DFT results

delta-NbNi3, +0.75% biaxial strain in the (001) plane / DFT (PBE) / computed band gap: 0.00 eV
As2In4PSb in Pm, #6, -0.75% biaxial strain in the (001) plane / DFT-LDA / computed band gap: 0.00 eV
α-AlAsO4, -1.6% uniaxial strain along [0001] / HSE06@PBE / computed band gap: 5.69 eV
GeO8SiSn2 in C2, #5, -0.75% biaxial strain in the (100) plane / DFT (PBEsol) / computed band gap: 2.63 eV
Ba2O6TiZr in P4mm, #99 / revPBE / computed band gap: 2.46 eV; vs experiment: Ba2O6TiZr (alloy, Pm-3m): band gap = 3.3 eV (diffuse reflectance)
CoMn3N in R3m, #160 / DFT (PBEsol) / computed band gap: 0.00 eV
ordered In0.5Ga0.5Se in I4/mcm, #140, +2.4% uniaxial strain along [100] / DFT (PBE) / computed band gap: 0.23 eV
AlB2P3 in Cmcm, #63 / HSE06@PBE / computed band gap: 0.99 eV